Computed values

formula  symmetry  case  method  remark  result  lab value
LaNa3Te3  R-3  -  PET-OMAD-S (machine-learned potential)  -  formation energy from the elements -1.06 eV per atom  -
Al2NO  R-3m  -  BEEF-vdW  -  DOS within ~0.2 eV of EF 0.272 states/eV per atom; mean Fermi velocity ⟨vF⟩ 5.969 10⁵ m/s  -
Mn2C  I4/mcm  on the lattice of Mn2B  PBEsol+DMFT  -  largest long-lived d-shell local moment in the paramagnetic state 0.725 Bohr magnetons; maximum equal-time d-shell moment 2.088 Bohr magnetons; quasiparticle mass enhancement 1.858  -
Al3B2P5  I-4m2  -  r2SCAN  -  calculated direct band gap 0.874 eV  -
Sb4Te3  R-3m  -0.75% biaxial strain in the (0001) plane  r²SCAN+D3(BJ)  -  a 4.268 Å; c lattice constant 84.87 Å; density 6.474 g/cm3; average distance from each atom to its closest neighbor 2.992 Å; d_min(Te–first shell) 2.990 Å; maximum first-shell bond length around tellurium 3.163 Å  unstrained Sb4Te3 (R-3m): a = 4.275, c = 83.564 Å (293 K, diffraction)
SnGeSSe3  P2_1/m  -  HSE12  -  calculated direct band gap 1.302 eV  -
Ba2ZnS3  Pnma  +0.8% biaxial strain in the (001) plane  HISS  -  calculated band gap 3.28 eV  unstrained Ba2ZnS3 (Pnma): band gap = 3.18 eV (powder, optical absorption spectrum)
Mo2CoPtAl8  R3  (10-10) plane strained biaxially by -4.5%, remaining dimensions unchanged  r2SCAN  doubtful  elastic strain energy 78.52 meV/atom  -